{"formula": "purple plague (AuAl2)", "sg": "Fm-3m", "xc": "MACE-MPA-0 (machine-learned potential)", "volume per atom [Å3/atom]": 18.5, "experiment": "volume = 18.00 Å³/atom (diffraction)"}
{"formula": "1T-tantalum disulphide", "xc": "optB88-vdW", "remark": "without LO-TO splitting", "highest optical phonon frequency at Γ [1/cm]": 364, "experiment": "TaS2 (2H, P63/mmc): highest zone-centre phonon = 400 cm⁻¹ (Raman spectroscopy)"}
{"formula": "tetragonal scheelite BiVO4", "sg": "I41/a", "case": "+1.5% uniaxial strain along [110]", "xc": "PBEsol", "c [Å]": 11.50, "calculated density [g/cc]": 7.085, "mean nearest-neighbour distance [Å]": 1.844, "shortest Bi nearest-neighbour distance [Å]": 2.417, "distance from bismuth to the furthest atom in its first coordination sphere [Å]": 2.457, "average Poisson strain [%]": -0.513, "experiment": "unstrained BiVO4 (pucherite, Pbcn): density = 6.57 g/cm³ (calculated from X-ray cell); unstrained BiVO4 (tetragonal scheelite type, I41/a): a = 5.147, c = 11.722 Å"}
{"formula": "Hg2SSe", "sg": "P3m1", "case": "+1.5% uniaxial strain along [0001], other dimensions held", "xc": "PBE", "total energy per atom referenced to zero strain [meV per atom]": 1.510, "axial stress under uniaxial loading (tensile positive) [GPa]": 1.130}